First-principles data

With HSE06 hybrid DFT, we obtain for SbSO (I4/mmm) (remark: without LO-TO splitting) a top optical phonon of 540 cm-1.

Calculations on Na₃Ta₂NbO₉ (Cmmm) with DFT (PBEsol) (remark: without LO-TO splitting) yield a top optical phonon of 920 cm-1.

Calculations on wurtzite beryllium oxide (+2% biaxial strain in the (10-10) plane) with DFT-LDA (remark: without LO-TO splitting) yield a top optical phonon of 874 cm-1. In experiments on unstrained BeO (bromellite, P63mc), the highest zone-centre phonon is 1097 cm⁻¹ (Raman).

Calculations on Au₂Al₃ (P3̄m1) with EAM (force field) (remark: without LO-TO splitting) yield a top optical phonon of 254 cm-1.

Calculations on hexagonal lithium phosphide (P6₃/mmc) with DFT (PBEsol) (remark: without LO-TO splitting) yield a top optical phonon of 492 cm-1.

With PET-OMat-S+D3(BJ) (machine-learned potential), we obtain for C₂H₃AgClN (P2₁/m) (at 1.5 GPa) (remark: without LO-TO splitting) a top optical phonon of 3058 cm-1.

Calculations on HfNi₂Si₂ (I4/mmm) (at 20 GPa) with DFT (PBEsol) (remark: without LO-TO splitting) yield a top optical phonon of 601 cm-1.

With r2SCAN meta-GGA, we obtain for GeSi5C2 (Amm2) (at 3 GPa) (remark: without LO-TO splitting) a top optical phonon of 650 cm-1.

With r2SCAN+rVV10, we obtain for Sn₃Se₄Te₂ (P3̄m1) (remark: without LO-TO splitting) a top optical phonon of 243 cm-1.

Calculations on Pb₄Cd₂S₃Se₃ (C2/m) (+0.75% uniaxial strain along [010]) with DFT (PBEsol) (remark: without LO-TO splitting) yield a top optical phonon of 209 cm-1.

With r2SCAN meta-GGA, we obtain for bismuth niobate (BiNbO₄) (Cmc2₁) (+1% biaxial strain in the (001) plane) (remark: without LO-TO splitting) a top optical phonon of 875 cm-1. Experimentally, unstrained BiNbO4 (Pnna) has a highest zone-centre phonon of 894 cm⁻¹ (powder, Raman scattering at room temperature).

Calculations on InGaS₂ (R3m) (+0.5% uniaxial strain along [0001]) with r2SCAN+D3(BJ) (remark: without LO-TO splitting) yield a top optical phonon of 340 cm-1.

With r2SCAN meta-GGA, we obtain for HfTiZnIn (P4mm) (remark: without LO-TO splitting) a top optical phonon of 225 cm-1.

Calculations on AgSnGaF₆ (P312) (at 5 GPa) with DFT (PBEsol) (remark: without LO-TO splitting) yield a top optical phonon of 517 cm-1.

Calculations on Ta₂NbAsP₂ (Amm2) with HSE06 hybrid DFT (remark: without LO-TO splitting) yield a top optical phonon of 384 cm-1.

Calculations on Ra₂ZrSnO₆ (Fm3̄m) (-1% biaxial strain in the (001) plane) with r2SCAN meta-GGA (remark: without LO-TO splitting) yield a top optical phonon of 752 cm-1.

With vdW-DF3-opt1, we obtain for BiSBr (P3m1) (remark: without LO-TO splitting) a top optical phonon of 254 cm-1. Measurements on BiSBr (Pnma) find a highest zone-centre phonon of 287 cm⁻¹ (at room temperature, by Raman spectroscopy, on crystals).

With PET-MAD-S 1.6 (machine-learned potential), we obtain for In₂Ga₃As₄Sb (R3m) (remark: without LO-TO splitting) a top optical phonon of 261 cm-1.

Calculations on Cs₂Na₂OIBr (I4mm) with r2SCAN meta-GGA (remark: without LO-TO splitting) yield a top optical phonon of 298 cm-1.

Calculations on BaFe₂C₂ (I4/mmm) (+1.5% biaxial strain in the (001) plane) with HSE06 hybrid DFT (remark: without LO-TO splitting) yield a top optical phonon of 591 cm-1.

With r2SCAN meta-GGA, we obtain for Ti₆HfAl (P6̄m2) (remark: without LO-TO splitting) a top optical phonon of 284 cm-1.

Calculations on vacancy-ordered double perovskite Rb2SnCl6 (Fm-3m) (+2% uniaxial strain along [001]) with r2SCAN meta-GGA (remark: without LO-TO splitting) yield a top optical phonon of 307 cm-1. When Rb2SnCl6 (Fm-3m) is measured, the highest zone-centre phonon is 318 cm⁻¹ (at room temperature, by Raman spectroscopy, on small crystals).

With rigid-ion Morse (force field), we obtain for dicalcium silicate (Ca₂SiO₄) (Pbam) (remark: without LO-TO splitting) a top optical phonon of 869 cm-1.

With r2SCAN meta-GGA, we obtain for germanium ditelluride (GeTe₂) (P4₁2₁2) (remark: without LO-TO splitting) a top optical phonon of 244 cm-1.

Calculations on Ti₂ZnN MAX phase (+2.4% uniaxial strain along [1-100]) with r2SCAN meta-GGA (remark: without LO-TO splitting) yield a top optical phonon of 615 cm-1.

With DFT (PBEsol), we obtain for HgCd₃STe₃ (P3m1) (remark: without LO-TO splitting) a top optical phonon of 263 cm-1.

Calculations on Hf2ZrTi3N6 (C2/m) (at 6 GPa) with PET-OMat-S (machine-learned potential) (remark: without LO-TO splitting) yield a top optical phonon of 568 cm-1.

With rVV10, we obtain for 1T-HfS2 (P-3m1) (remark: without LO-TO splitting) a top optical phonon of 323 cm-1. Experimentally, it has a highest zone-centre phonon of 337.4 cm⁻¹ (1T, single crystal, 300 K, Raman scattering).

With DFT (PBEsol), we obtain for strontium hafnate (SrHfO₃) (R3̄) (remark: without LO-TO splitting) a top optical phonon of 654 cm-1.

Calculations on Sn2O3 (R-3) (+2.4% biaxial strain in the (0001) plane) with rVV10 (remark: without LO-TO splitting) yield a top optical phonon of 562 cm-1.

Calculations on KTlH₂F₄ (I422) with vdW-DF2 (remark: without LO-TO splitting) yield a top optical phonon of 1329 cm-1.

Calculations on CaAg₂SnSe₄ (I4̄) with r2SCAN meta-GGA (remark: without LO-TO splitting) yield a top optical phonon of 225 cm-1.